Computed values

formula, symmetry, case, method, remark, result, experiment
BI₃, P6₃/m, at 2 gigapascals, r2SCAN+D3(BJ), -, volume per atom 33 Å³ per atom, BI3 (P63/m) at ambient pressure: volume 38.48 Å³/atom (diffraction)
B₂F₈Ta, C2/m, -, r2SCAN+rVV10, doubtful: two programs disagree under rVV10, unit-cell edge length a 11.68 Å, -
rock salt GaTe, Fm3̄m, +4.5% [001]/[110] shear strain, LDA, -, average DOS within approximately ±0.2 eV of the Fermi level 0.420 states/eV per atom; average electron speed at the Fermi level 10.87 10⁵ m/s, -
RbY2InS4, P-6m2, -, BEEF-vdW, -, ΔHf -1.8 eV/atom, -
FrNiH, Cmcm, -, LDA, -, average DOS within approximately ±0.2 eV of the Fermi level 0.528 states/eV per atom, -
BMg₃N₃, P6₃/m, -, r²SCAN, without LO-TO splitting, top zone-centre optical mode 1003 1/cm, -
MgN₂Rh₂Sr, P4/mmm, -, WC, -, ΔHf -0.5 eV/atom, -
GeSe₂, P3₁21, -, r2SCAN-L, -, theoretical band gap Eg 1.3 eV, GeSe2 (amorphous): optical gap 2.2 eV (optical absorption)
ZrNbSi2As2, P4mm, -, MS1, -, average DOS within approximately ±0.2 eV of the Fermi level 0.254 states/eV per atom, -
IrMgRhTi, F4̄3m, -, LDA, -, volume per atom 14 Å³ per atom, -
AgF₆Sn, P1̄, -, r²SCAN, without LO-TO splitting, top zone-centre optical mode 598 1/cm, -
Au₃KNa₂PSb, R3m, -, r²SCAN, -, lowest q = 0 optical phonon frequency ν_opt (minus sign if imaginary) 33.00 1/cm, -